r2SCAN run on rhombohedral Mn4TaSc (R3m, rhombohedral) finished: ρλ along the worst axis = 21.0 ×10⁻¹⁶ Ω m², transport spin polarisation = 60 %
r2SCAN run on tetragonal Zn4MgCa2Ge3 (P-4m2, tetragonal) finished: density of electronic states at εF = 0.20 per eV per atom
r2SCAN run on cubic BiGaZn (F-43m, cubic) finished: localised surface plasmon Q factor (−ε1/ε2) for 633 nm light = 1.1, fraction of incident sunlight absorbed by an opaque specimen = 18 %, visible transmittance T_vis at a film thickness of 10 nm = 17 %, absorptive part ε2 of the interband dielectric function averaged from 800 to 2500 nm = 167
r2SCAN run on cubic Zr4AlS8 (F-43m, cubic) finished: density of electronic states at εF = 0.33 per eV per atom
r2SCAN run on Sr3MnN4 (P1) finished: number of electrons in occupied 3d states per Mn atom = 5.0, occupied Mn 3d band center relative to the Fermi level = -4.48 eV, number of electrons in occupied 2p states per N atom = 4.4, occupied N 2p band center relative to the Fermi level = -3.08 eV
r2SCAN run on tetragonal Ni7TaP2 (I4/mmm, tetragonal) finished: average QTAIM atomic volume of Ta = 12.8 Å³, average QTAIM atomic volume of Ni = 11.3 Å³, average QTAIM atomic volume of P = 13.2 Å³
r2SCAN run on orthorhombic Au5Cu2Pt (Pbam, orthorhombic) finished: average volume per atom = 15.8 A^3/atom
r2SCAN run on rhombohedral YbKS2 (R-3m, rhombohedral) finished: average volume per atom = 25.3 A^3/atom [experimental value: volume = 24.70 Å³/atom (301 K, diffraction)]
r2SCAN run on tetragonal Zn2Ni4La (I4/mmm, tetragonal) finished: reflectance at a wavelength of 450 nm = 56 %, reflectance at a wavelength of 550 nm = 59 %, reflectance at a wavelength of 633 nm = 61 %, reflectance at a wavelength of 650 nm = 62 %
r²SCAN shifted to the HSE06 gap run on monoclinic SbP4O12 (P21, monoclinic) finished: refractive index extrapolated to infinite wavelength = 2.06, ion-clamped dielectric constant = 4.26, RI at 589 nm = 1.42, static electronic birefringence = 0.190, birefringence at 589 nm = 0.145, direct optical absorption onset E_onset at 1 μm⁻¹ = 1.33 eV
HSE06 run on K2VF5·H2O (C2/c) finished: theoretical band gap Eg = 3.58 eV
r2SCAN run on cubic Ga12NiHo4 (Im-3m, cubic) finished: C11 = 167 GPa, C12 = 48.4 GPa, C44 = 61.5 GPa